Within vdW-DF-C09, Cu7Ag (P2/m, No. 10) is found to have a near-Fermi-level density of states (DOS, window half-width ≈ 0.2 eV) of 0.269 states/eV per atom.

CrNi6Sb (P4/mmm) was studied in MVS, where its near-Fermi-level density of states (DOS, window half-width ≈ 0.2 eV) equals 1.136 states/eV per atom, its electron spin polarization in an energy window around E_F equals 50.70 % and its maximum local spin moment equals 2.896 μ_B.

In the lab, unstrained Mn2CaSb2 (trigonal CaAl2Si2-type, P-3m1) shows an ordered moment of 2.8 μB (for Mn, neutron diffraction). Within PBEsol, Mn2CaSb2 (P-3m1, No. 164) (+1% (0001) biaxial strain) (remark: not the ground state) is found to have a near-Fermi-level density of states (DOS, window half-width ≈ 0.2 eV) of 1.121 states/eV per atom, an electron spin polarization in an energy window around E_F of -40.57 %, a maximum local spin moment of 2.985 μ_B, an E_strained − E_unstrained of 1.019 meV/atom and an average in-plane stress (tensile positive) of 0.653 GPa.

SmMnGa (P4/nmm) was studied in PBEsol, where its near-Fermi-level density of states (DOS, window half-width ≈ 0.2 eV) equals 3.465 states/eV per atom, its electron spin polarization in an energy window around E_F equals 77.95 % and its maximum local spin moment equals 5.497 μ_B.

InTi3 (Cmcm, No. 63) was studied in HSE06 (remark: doubtful: the average over energy may be far from the value at the Fermi level itself, and can even change the other way), where its near-Fermi-level density of states (DOS, window half-width ≈ 0.2 eV) equals 0.558 states/eV per atom.

Within HSE06, AlPb2Mn5 (I4/mmm, No. 139) (remark: doubtful: it relaxed to a cell whose proportions differ from the given one's by over 8%) is found to have a near-Fermi-level density of states (DOS, window half-width ≈ 0.2 eV) of 0.395 states/eV per atom, an electron spin polarization in an energy window around E_F of -23.99 %, a G_H of 15.35 GPa, a polycrystalline Young's modulus (Hill) of 40.78 GPa, a stiffness matrix element C11 of 110.3 GPa and a stiffness matrix element C12 of 19.66 GPa.

Within r2SCAN-L, Hf4NbN4 (I4/m) (at 10 GPa) is found to have a near-Fermi-level density of states (DOS, window half-width ≈ 0.2 eV) of 0.306 states/eV per atom.

Within PBEsol, VTiGe4 (F222, No. 22) (+2.4% biaxial (001) strain at constant perpendicular cell length) is found to have a near-Fermi-level density of states (DOS, window half-width ≈ 0.2 eV) of 0.485 states/eV per atom, an E_strained − E_unstrained of 13.83 meV/atom and an average in-plane stress (tensile positive) of 5.974 GPa.

Ti2Sr2Sb2OF2 (I4/mmm, No. 139) (+1% (001) biaxial strain) was studied in BLYP, where its near-Fermi-level density of states (DOS, window half-width ≈ 0.2 eV) equals 0.441 states/eV per atom.

VNbBr6 (Fm-3m, No. 225) (at 3 GPa) was studied in LDA, where its near-Fermi-level density of states (DOS, window half-width ≈ 0.2 eV) equals 0.693 states/eV per atom, its electron spin polarization in an energy window around E_F equals -12.22 % and its maximum local spin moment equals 2.097 μ_B.

SnPt4Sc5 (P4/mmm, No. 123) (under uniaxial strain of +2.4% in the [100] direction) was studied in SCAN, where its near-Fermi-level density of states (DOS, window half-width ≈ 0.2 eV) equals 0.547 states/eV per atom.

Within LDA+U, VLi2F6 (P-31m, No. 162) is found to have a near-Fermi-level density of states (DOS, window half-width ≈ 0.2 eV) of 0.534 states/eV per atom, an electron spin polarization in an energy window around E_F of 100 % and a maximum local spin moment of 1.060 μ_B.

Within r2SCAN, In3Se (I4/mmm, No. 139) is found to have a near-Fermi-level density of states (DOS, window half-width ≈ 0.2 eV) of 0.314 states/eV per atom and a total energy with respect to the Imm2 structure of 118.9 meV/atom.

Cr2VHf2N5 (R3m, No. 160) was studied in PBEsol (remark: doubtful: the average over energy may be far from the value at the Fermi level itself, and can even change the other way), where its near-Fermi-level density of states (DOS, window half-width ≈ 0.2 eV) equals 0.401 states/eV per atom.

Sn2Cr (P6222, No. 180) (+1.5% (0001) biaxial strain) was studied in PBEsol, where its near-Fermi-level density of states (DOS, window half-width ≈ 0.2 eV) equals 0.704 states/eV per atom, its electron spin polarization in an energy window around E_F equals 8.57 %, its maximum local spin moment equals 2.579 μ_B, its E_strained − E_unstrained equals 3.419 meV/atom and its average in-plane stress (tensile positive) equals 2.001 GPa.

SnCo2Fe (P4/mmm, No. 123) was studied in LDA (remark: doubtful: it relaxed to a cell whose proportions differ from the given one's by over 8%), where its near-Fermi-level density of states (DOS, window half-width ≈ 0.2 eV) equals 1.224 states/eV per atom, its mean magnitude of the group velocity on the Fermi surface equals 1.686 10⁵ m/s, its electron spin polarization in an energy window around E_F equals -74.48 %, its maximum local spin moment equals 2.429 μ_B, its E_MAE (easy axis > 0) equals -0.011 meV/atom and its magnetocrystalline anisotropy energy density (positive for an easy axis) equals -0.139 MJ/m³.